{"compound": "orthorhombic CsBaAsSe4", "space_group": "Pnma, No. 62", "method": "r2SCAN+rVV10", "energy of formation [eV/atom]": -1.15}
{"compound": "monoclinic Ba3TeO6", "space_group": "Cc, No. 9", "method": "r²SCAN", "energy of formation [eV/atom]": -2.50}
{"compound": "AlB2-type TiB2", "space_group": "P6/mmm", "system": "spin-orbit: if heavy", "method": "phonons alone in r2SCAN, at 300 K", "phonon-limited resistivity at 300 K [μΩ cm]": 6.69, "mean free path of electrons at 300 K in r2SCAN, with any correction for spin-orbit coupling [nm]": 37.8, "observed": "resistivity 9 μΩ cm (298 K, probably sintered sample)"}
{"compound": "hexagonal MnPd3", "space_group": "P6_3/mmc, No. 194", "method": "r²SCAN", "bulk modulus [GPa]": 161}
{"compound": "rhombohedral NdCr19O48", "space_group": "R3, No. 146", "method": "r2SCAN+U", "density [g/cm³]": 3.12, "energy above competing phases [meV/atom]": 22}
{"compound": "ThVO3", "space_group": "Pnma", "method": "HSE06, on the structure from r2SCAN+U, of the electrons alone, at long wavelengths", "refractive index": 2.259, "birefringence": 0.018}
{"compound": "tetragonal ZnWMoO6", "space_group": "P4_2nm, No. 102", "method": "r²SCAN", "net moment [μB/atom]": 0.00}
{"compound": "LiSr4Mg7ON7", "space_group": "P3m1", "method": "r²SCAN", "bulk modulus [GPa]": 98}
{"compound": "ScBeSi", "space_group": "P-6m2", "method": "PBEsol", "phonon-limited resistivity at 300 K along the best direction [μΩ cm]": 11.23, "ratio of the highest to the lowest resistivity by direction": 1.47, "phonon-limited resistivity at 77 K by Ziman's formula [μΩ cm]": 0.82, "rise of the phonon-limited resistivity with temperature at 300 K [% per K]": 0.430, "Drude lifetime of the electrons at 300 K [fs]": 16.7, "plasma energy in PBEsol [eV]": 4.83}
{"compound": "cubic MnCo7", "space_group": "Fm-3m, No. 225", "method": "PBEsol", "phonon-limited resistivity at 300 K along the best direction [μΩ cm]": 22.88, "mean spin polarisation of a current that phonons alone scatter [%]": 37, "size of the mean spin polarisation of a current that phonons alone scatter [%]": 37, "largest spin polarisation along any direction of a current that phonons alone scatter [%]": 37}
{"compound": "monoclinic SrAl4O7", "space_group": "C2/c, No. 15", "method": "a learned potential, at 300 K with vibrations, on a structure that the potential relaxed and DFT didn't", "volume at 300 K with vibrations by a learned potential [Å³ per atom]": 13.07, "observed": "volume 13.03 Å³/atom (diffraction)"}
{"compound": "rhombohedral Nb2CSb", "space_group": "R3m, No. 160", "method": "rev-vdW-DF2", "calculated band gap [eV]": 0.00}
{"compound": "full-Heusler Fe2TiGe", "method": "r²SCAN", "net moment [μB/atom]": 0.00}
{"compound": "AgGeSbS3", "space_group": "P21/c", "method": "r²SCAN", "energy of formation [eV/atom]": -0.23}
{"compound": "rhombohedral LaI3", "space_group": "R-3c, No. 167", "method": "G0W0 with spin-orbit coupling", "calculated band gap [eV]": 4.38, "observed": "LaI3 (Cmcm): band gap 3.3 eV"}
{"compound": "SmOs4B4", "space_group": "P42/n", "method": "phonons alone in r2SCAN, at 300 K", "mean free path of electrons at 300 K in r2SCAN [nm]": 1.1}
{"compound": "tetragonal ordered In0.25Ga0.5Al0.25Sb", "space_group": "P-42m, No. 111", "method": "r2SCAN+rVV10", "energy of formation [eV/atom]": -0.20}
{"compound": "TiW2C3", "space_group": "R-3m", "method": "r²SCAN", "volume [Å³/atom]": 10.1}
{"compound": "1T-HfSe2", "space_group": "P-3m1, No. 164", "method": "vdW-DF-cx", "calculated band gap [eV]": 0.24, "observed": "band gap 1.1 eV"}
{"compound": "ScZrPd6", "space_group": "P4/mmm", "method": "r²SCAN", "net moment [μB/atom]": 0.00}
{"compound": "orthorhombic Ca5Ti4O13", "space_group": "Cmc2_1, No. 36", "method": "r²SCAN", "electronic permittivity": 5.19, "lowest optical vibration at Γ [cm⁻¹]": 45, "highest vibration at Γ, with the longitudinal shift [cm⁻¹]": 810, "mean frequency of the polar vibrations [cm⁻¹]": 54}
{"compound": "tetragonal MgTlSb", "space_group": "P4/nmm, No. 129", "method": "r2SCAN+rVV10", "energy of formation [eV/atom]": -0.29}
{"compound": "rhombohedral AgCrS2", "space_group": "R3m, No. 160", "method": "r²SCAN", "bulk modulus [GPa]": 84}
{"compound": "hexagonal W4Re2CN", "space_group": "P-6m2, No. 187", "method": "r²SCAN", "volume [Å³/atom]": 12.9}
{"compound": "monoclinic CuNOF6", "space_group": "C2, No. 5", "method": "the Bethe-Salpeter equation for an X-ray absorption spectrum (on r2SCAN's bands)", "cross-section at the first peak of the O K edge by the Bethe-Salpeter equation [Mb]": 4.87}
{"compound": "Cs4BaSr3As4O12", "space_group": "P3", "method": "r²SCAN", "energy of formation [eV/atom]": -2.20}
{"compound": "YNiBi", "space_group": "P63mc", "method": "r²SCAN", "net moment [μB/atom]": 0.00}
{"compound": "rhombohedral Al6WO12", "space_group": "R-3, No. 148", "method": "r²SCAN", "energy of formation [eV/atom]": -2.98}
{"compound": "monoclinic SrB2O4", "space_group": "C2, No. 5", "method": "r²SCAN", "net moment [μB/atom]": 0.00}
{"compound": "trigonal ordered Cs0.5K0.5ZnAs", "space_group": "P-3m1, No. 164", "system": "wavelength: 630, thickness: 600, diameter: 10, bias: 0.5, gap: HSE06, bands: semilocal", "method": "HSE06, with r2SCAN's spin-orbit correction", "calculated band gap in the photodiode [eV]": 1.10}
{"compound": "rhombohedral Ti4TaN3", "space_group": "R-3m, No. 166", "method": "r²SCAN", "energy of formation [eV/atom]": -1.51}
{"compound": "tetragonal GeNbSe", "space_group": "P4/nmm, No. 129", "method": "r²SCAN", "width of the hyperbolic range of photon energy [eV]": 0.12, "chroma C*": 4, "lightness L*": 71, "redness a*": -3, "yellowness b*": -2, "least plasma energy over polarisations [eV]": 1.24}